First-principles data

PBE+D3(BJ) run on Ga5PAs4 (#82) finished: theoretical band gap = 0.47 eV [experimental value: Ga5PAs4 (alloy, F-43m): band gap 1.62 eV (300 K)]